Simulation summary

| Compound | Symmetry | Case | Functional | Remark | Result | experimental value |
|---|---|---|---|---|---|---|
| InAl₅N₂As₄ | Pmm2 | - | SevenNet-l3i5 (machine-learned potential) | doubtful: it relaxed to a cell whose proportions differ from the given one's by over 8%; without LO-TO splitting | highest zone-center phonon 481 cm-1 | - |
| titanium nitride | P6₃/mmc | lattice fixed to that of ZrN | DFT (PBE) | doubtful | mean Fermi velocity 2.760 10⁵ m/s | - |
| L12 Fe₃Ge | - | - | SevenNet-l3i5 (machine-learned potential) | - | lowest optical phonon at the zone centre (negative if imaginary) 122.1 cm⁻¹ | - |
| CdZnTe₂ | R3m | biaxially strained by -2.4% in the (0001) plane | WC | - | hole mass (harmonic mean over directions) 0.139 m_e | - |
| Al2SeS | R3m | at 4.5 GPa | DFT-LDA | - | volume 20.3 Å³/atom | - |
| TiSn₃S₆Se₂ | Cm | biaxially strained by +1.2% in the (001) plane | PET-MAD-S 1.6+D3(BJ) (machine-learned potential) | - | volume 23.5 Å³/atom | - |
| FePb₂TaO₆ | Pmm2 | - | PET-OMat-S (machine-learned potential) | - | lowest optical phonon at the zone centre (negative if imaginary) -38.95 cm⁻¹ | - |
| BaVSe3 | P63/mmc | spins ferromagnetic | DFT-LDA | - | volume 23.1 Å³/atom | BaVSe3 (P63/mmc): volume = 24.87 Å³/atom (diffraction) |